First-principles data

We ran CAM-B3LYP on lutetium(III) nitride (Fm-3m) (single point on the r2SCAN geometry) and found that its calculated minimum direct energy gap is 4.35 eV. As measured, it has a smallest direct gap of 1.55 eV (optical absorption edge).
We ran HSE06 on Cu3 K3 S7 Th2 (Cmcm) (single point on the r2SCAN geometry) and found that its calculated minimum direct energy gap is 2.32 eV. Measurements on it find an optical gap of 2.49 eV (at an unstated temperature, by optical spectroscopy).
When thallium lead triiodide (Cmcm) is calculated with HSEsol, the calculated minimum direct energy gap is 2.70 eV. Measurements on it find a band gap of 2.3 eV.
We ran QSGW with the vertex on rhombohedral bismuth(III) iodide (at the r2SCAN+rVV10 geometry) and found that its calculated minimum direct energy gap is 3.66 eV. Measurements on it find a smallest direct gap of 1.96 eV (single crystal, spectroscopic ellipsometry).